We ran PET-MAD-S 1.6 (machine-learned potential) on Si4GeC3 [Cm] and found that its formation energy is 0.2 eV/atom. When the (110) surface of Au [Im-3m] (9.2 Å film) is calculated with optB88-vdW, the work function is 5.3 eV. When Au (fcc, Fm-3m) is measured, the work function is 5.2 eV (single crystal, (110) face). We ran PBE+D3(BJ) on the (10-10) surface of wurtzite CdSe [P63mc] (7.4 Å film) and found that its ionization potential is 5.7 eV. When CdSe (P63mc) is measured, the ionisation energy is 6.65 eV. We ran DFT (LDA) on the (100) surface of Cd2Zn3Se4Te [Imm2] (8.5 Å film) and found that its electron affinity is 4.3 eV. We ran DFT (r2SCAN) on the cesium palladium platinum sulfide Cs2Pd2PtS4 [Fmmm] (remark: doubtful: it includes the strain energy of another functional's geometry) and found that its formation energy is -0.9 eV/atom. We ran PW91 on a (010)-oriented surface of In3P2As [Imm2] (12.6 Å slab) and found that its ionization potential is 5.0 eV. When the indium gallium phosphide In4GaP5 [Imm2] is calculated with DFT (PBEsol), the formation energy is -0.2 eV/atom. When a (11-20)-oriented surface of layered LiTiO2 (4.3 Å slab) is calculated with DFT (r2SCAN), the work function is 2.7 eV. When a (100)-oriented surface of Ti-Ta compound TiTa [Cmmm] (9.7 Å slab) is calculated with optB86b-vdW (remark: doubtful: it includes the strain energy of another functional's geometry), the surface energy is 2.3 J/m2. When a neutral Br vacancy in rhombohedral perovskite cesium germanium bromide (relative to the pure elements, supercell of 35 atoms) is calculated with PET-OMAD-S (machine-learned potential), the formation energy is 1.9 eV. We ran DFT (PBEsol) on a Pb substitutional on Sn in Hf-Zr-Sn compound Hf3Zr2Sn [Pmm2] (doped with 12.5% lead) and found that its lattice constant a is 3.185 Å, its lattice constant b is 15.18 Å, its lattice constant c is 5.393 Å, its mean distance from the doped site to its 12 nearest neighbours is 3.152 Å and its change in volume per atom is 0.278 %. We ran HSE06@PBE on a (101)-oriented surface of platinum(II) sulfide (PtS) [P42/mmc] (12.1 Å slab) and found that its ionization potential is 6.1 eV. When a (001)-oriented surface of m-hafnium oxide (10.3 Å slab) is calculated with HSE06@PBE, the electron affinity is 2.8 eV. Measurements on HfO2 (phase not stated) find an electron affinity of 2.7 eV. When FeNiHfTiO6 [R3] is calculated with DFT (PBEsol), the largest spin moment on one atom is 3.629 μB and the energy of mixing from FeNiTi2O6 and FeNiHf2O6 in the R3 structure is 1.195 meV/atom. When neutral Se on the S site (site 2 of 3) in W2S3Se [P-3m1] (calculated in a cell of 36 atoms) is calculated with GFN1-xTB (tight binding) (remark: doubtful: it relaxed to a cell whose proportions differ from the given one's by over 8%), the theoretical widest gap near the Fermi level is 1.242 eV and the theoretical gap between filled and empty levels is 1.242 eV. We ran EAM (force field) on the Fe-Co-Cu compound Fe2CoCu [Pmmm] and found that its volume is 12 Å³/atom. When a neutral Se vacancy (site 2 of 3) in Sb4SSe3I4 [Pm] (calculated in a cell of 24 atoms) is calculated with PBE+D3(BJ), the mean outward shift of the defect site's first shell of neighbours is -0.196 Å and the largest shift of a host atom is 0.545 Å. We ran revPBE on a (11-20)-oriented surface of lanthanum aluminum iodide La2Al2I [P63/mmc] (8.7 Å slab) and found that its density of states within about 0.2 eV of the Fermi level is 0.722 states/eV per atom. When a (010)-oriented surface of W-Mo compound WMo [Cmmm] (8.9 Å slab) is calculated with EAM (force field), the surface energy is 2.4 J/m2. When Zn2NCl [Pna21] is calculated with DFT (PBEsol), the lattice constant a is 6.095 Å, the lattice constant b is 7.252 Å, the lattice constant c is 5.882 Å, the density is 4.604 g/cm³, the mean distance to the nearest neighbour is 2.029 Å and the shortest distance between two atoms is 1.869 Å. When it is measured, a = 6.137, b = 7.394, c = 5.94 Å (293 K, X-ray diffraction, on the paper's own axes). When a (11-20)-oriented surface of CaGaGeH [P3m1] (6.2 Å slab) is calculated with DFT (PBE), the distance between the film's outermost nuclei is 5.953 Å and the shortest distance between two atoms is 1.698 Å. We ran DFT (PBE) on a slab cut parallel to the (001) plane of molybdenum (Mo) (thickness of about 8 Å, with substitution of the outermost Mo by Nb) and found that its work function is 3.9 eV. We ran PET-MAD-S 1.6+D3(BJ) (machine-learned potential) on In2Ga2PSb2As [P1] and found that its shear modulus (Hill average) is 30.12 GPa, its Young's modulus (Hill average) is 76.58 GPa, its highest zone-centre vibration of the computed cell is 334.7 cm⁻¹, its energy of mixing from In2Ga2PAs3 and In2Ga2PSb3 in the C2 structure is 5.431 meV/atom, its Poisson's ratio (Hill average) is 0.271 and its Vickers hardness (empirical estimate) is 4.548 GPa. We ran PBE+D3(BJ) on a neutral Se vacancy (site 1 of 3) in Ga4TeSe3 [P3m1] (calculated in a cell of 32 atoms) and found that its mean outward shift of the defect site's first shell of neighbours is -0.162 Å and its largest shift of a host atom is 0.164 Å.